Computed values

| Crystal | Symmetry | System | expt. | Method | Remark | Result |
|---|---|---|---|---|---|---|
| PbTiSr2O6 | Fm-3m, cubic | - | - | PBEsol | doubtful | directionally averaged hole effective mass (harmonic mean) 1.134 mₑ |
| VMg4SbAs6 | Cm, monoclinic | - | - | PET-OMAD-S (machine-learned potential) | - | E_form -0.18 eV atom⁻¹ |
| Mo2W2Si7Ge | I4mm, tetragonal | - | - | PBEsol | - | E_form -0.47 eV atom⁻¹ |
| SnNiBaGe2 | I4mm, tetragonal | - | - | AM05 | - | near-Fermi-level density of states (DOS, window half-width ≈ 0.2 eV) 0.390 states/eV per atom |
| SrBa2SiO5 | I4/mcm, tetragonal | - | - | PBEsol | doubtful | directionally averaged hole effective mass (harmonic mean) 1.109 mₑ |
| ZrNiSi4 | R-3m | - | - | r²SCAN | - | theoretical density 4.648 g/cm3; ⟨d_NN⟩ 2.377 Å; a-axis lattice constant 3.694 Å; c 23.79 Å; ⟨d_NN⟩ (Zr site, 8-fold coordination) 2.777 Å |
| WCs2OCl5 | I4mm, tetragonal | - | - | HSE06 | - | near-Fermi-level density of states (DOS, window half-width ≈ 0.2 eV) 0.486 states/eV per atom |
| Pt4MoHf | Pmmm, orthorhombic | - | - | PET-MAD-S 1.6 (machine-learned potential) | - | lowest ω_opt(Γ) (< 0 if imaginary) 74.26 1/cm |
| AlB2 | P6/mmm, hexagonal | - | highest zone-centre phonon 980 cm⁻¹ (hexagonal AlB2-type, Raman scattering) | PBEsol | without LO-TO splitting | ω_max(Γ) 987 1/cm |
| In3P2As | Imm2, orthorhombic | - | - | r²SCAN | - | calculated E_g^dir 0.682 eV |
| PtHfS4 | P-3m1, trigonal | biaxial ε_∥ = +1%, (0001) plane | - | HSE06+D3 | - | strain perpendicular to the (0001) plane -0.793 % |
| CdKSb | P63/mmc, hexagonal | - | - | PET-OMAD-S+D3(BJ) (machine-learned potential) | without LO-TO splitting | ω_max(Γ) 180 1/cm |
| CdBeSi2P4 | I-4, tetragonal | - | - | r²SCAN | - | directionally averaged hole effective mass (harmonic mean) 0.324 mₑ; isotropic shear modulus μ (Hill approximation) 56.27 GPa; Young's modulus E in the Hill approximation 139.9 GPa; elastic modulus C11 143.5 GPa; elastic modulus C12 60.54 GPa |
| TiScB4 | Immm, orthorhombic | - | - | PBEsol | - | bulk modulus B 230 GPa |
| inverse perovskite InLa3O | - | pressure: 0.5 GPa | - | HSE06 | without LO-TO splitting | ω_max(Γ) 344 1/cm |
| IrNiCu2 | Pmm2 | - | - | PET-OMat-S (machine-learned potential) | - | bulk modulus B 190 GPa |
| TiCrRu4Ir2 | Cmmm | - | - | PET-OMat-S (machine-learned potential) | - | transverse sound velocity v_t of the polycrystalline aggregate 3.280 km/s; elastic Debye temperature θ_D 451.2 K |
| InCuSr | C2/m, monoclinic | - | - | HSE06 | - | volume 26.3 Å³/atom |
| Cd2Be2S3Se | Amm2 | at 2.5 GPa | - | HSE06 | - | calculated E_g^dir 2.598 eV |
| Rb2CN2 | C2/m, monoclinic | - | - | PBEsol | - | calculated band gap E_g 3.04 eV |
| AlB2-type Zn2Sc | - | - | - | PBEsol | - | lowest ω_opt(Γ) (< 0 if imaginary) 115.4 1/cm |
| Sn2Al2Se3S | Fmm2, orthorhombic | - | - | MACE-MPA-0 (machine-learned potential) | - | transverse sound velocity v_t of the polycrystalline aggregate 2.152 km/s; elastic Debye temperature θ_D 240.3 K |
| ZnHg3MgTe5 | R3m, rhombohedral | - | - | HISS | - | conduction-band effective mass 0.07 mₑ |
| BeCdGe2As4 | I-4 | +2% uniaxial strain along [001], other dimensions held | - | HSE06 | without LO-TO splitting | ω_max(Γ) 468 1/cm |
| Mo2N | R-3m, rhombohedral | - | - | r²SCAN | without LO-TO splitting | ω_max(Γ) 625 1/cm |
| L11 CuPt | R-3m, rhombohedral | (11-20) plane strained biaxially by +4.5%, remaining dimensions unchanged | - | PBEsol | - | calculated band gap E_g 0.00 eV |
| CsKLi2Se2 | P4mm | - | - | PBEsol | - | calculated band gap E_g 2.29 eV |
| Bi2CoO6 | P-31m, trigonal | - | - | HSE06 | - | volume 12.7 Å³/atom |
| Ru3Nb2HfN6 | P312, trigonal | - | - | PBEsol | - | bulk modulus B 322 GPa |
| Ta2Si | P-3m1, trigonal | (10-10) plane strained biaxially by -3%, remaining dimensions unchanged | - | r²SCAN | - | lowest ω_opt(Γ) (< 0 if imaginary) 131.1 1/cm |
| ScBa2O3F | P4/nmm, tetragonal | uniaxial strain ∥ [001]: -1.6% | - | PET-OMat-S (machine-learned potential) | - | lowest ω_opt(Γ) (< 0 if imaginary) 43.75 1/cm |
| NaSrInF6 | P312 | - | - | PET-MAD-S 1.6 (machine-learned potential) | without LO-TO splitting | ω_max(Γ) 498 1/cm |